Calculated properties

1. Cd3Hg2SeS4 (I-4m2), (101) face: DFT-r2SCAN surface energy 0.41 J/m2
2. Al2ZnGeN4 (I-42m): DFT-HSE06 calculated least direct gap 4.20 eV, calculated band gap with spin-orbit coupling 4.19 eV
3. In5As3Se3 (Cm): G0W0 with spin-orbit coupling calculated band gap 1.19 eV
4. Zn(C2H7ON4)(PO4) (P21/c): a hybrid's calculation of manganese's light (HSE06 ΔSCF on r2SCAN+U's structure, scaled to measurement) energy of Mn²⁺'s emission 1.993 eV
5. Rh2Te3 (R-3c): DFT-r2SCAN energy of formation -0.43 eV/atom
6. hexagonal Sb2Te (P-3m1), (01-11) face: vdW-DF3-opt2 surface energy 0.48 J/m2
7. Rh4Tm5Ge10 (P4/mbm): DFT-r2SCAN shear modulus 55 GPa, Young's modulus 144 GPa
8. Zr4HfN (P63/mmc), (11-20) face: DFT-r2SCAN work function 3.13 eV
9. La3Mg3Ru2 (P4/mmm): r2SCAN+rVV10 calculated band gap 0.00 eV
10. ZnNi12Cr3 (P4/mmm): DFT-r2SCAN shear modulus 99 GPa, Young's modulus 252 GPa
11. CuC2N3 (Cmcm): DFT-HSE06 calculated band gap 3.40 eV
12. YInSe3 (Pnma): r2SCAN+rVV10 energy of formation -1.39 eV/atom